First-principles data

BaB5C in P4mm
functional: DFT (r2SCAN)
volume: 10.3 Å³ per atom

BaAu2 in P6/mmm
functional: DFT (r2SCAN)
volume: 28.4 Å³ per atom
observed: volume 27.44 Å³/atom (diffraction)